First-principles data

Crystal; Symmetry; Case; Functional; Calculated minimum direct band gap [eV]; measured
β-NaFeO2-type MgSiN2; -; -; AM05; 4.503; MgSiN2 (Pna21): smallest direct gap = 6.35 eV (film, optical transmittance)
2H-CuGaO2; -; (10-10)-oriented surface, 13.1 Å thick layer; DFT-PBE; 0.976; CuGaO2 (Pna21): optical gap = 1.47 eV (at an unstated temperature, by diffuse reflectance, on a powder)
stishovite (SiO2); -; (100)-oriented surface, 12.7 Å thick layer; DFT-PBE; 4.552; bulk SiO2 (P42/mnm): optical gap = 8.75 eV (single crystal, 290 K, optical absorption threshold)
wurtzite ZnTe; P63mc; (11-20) surface, 8.7 Å film; DFT-PBEsol; 1.969; ZnTe (P63mc): optical gap = 3.13 eV (nanostructure, 1.5 nm, (11-20) face, UV-Vis absorption)
Ga3Te2Se; C2/m, No. 12; 2D slab, 1-layer-thick film; HSE06@PBE; 2.077; Ga3Te2Se (alloy, C2/m): band gap = 1.78 eV (nanostructure, room-temperature photoluminescence)
GeTiO3; R-3, No. 148; 2D slab, 1-layer-thick film; GLLB-SC; 3.533; -
TiSnSe4; Imma; (110) surface, 10.4 Å film; DFT-PBEsol; 0.457; -
CsGaS2-mC16; C2/c; (001) surface, 11.0 Å film; DFT (r2SCAN); 3.227; -
Sn2SSe3; Cm, No. 8; 2D slab, 3-layer slab; DFT (LDA); 0.708; -
InGaN2; P3m1; (11-20) surface, 5.1 Å film; DFT-PBE; 0.552; In0.5Ga0.5N (alloy, wurtzite, P63mc): band gap = 1.75 eV (film, 295 K, optical absorption)
GaSb; -; thin film exposing the (10-10) face, thickness ~8 Å, P replacing the outermost Sb atoms; PBE0@PBE; 1.962; -
Mg3P2; P-3m1, No. 164; -; DFT (r2SCAN); 2.509; Mg3P2 (Ia-3): band gap = 1.6 eV (approximate value)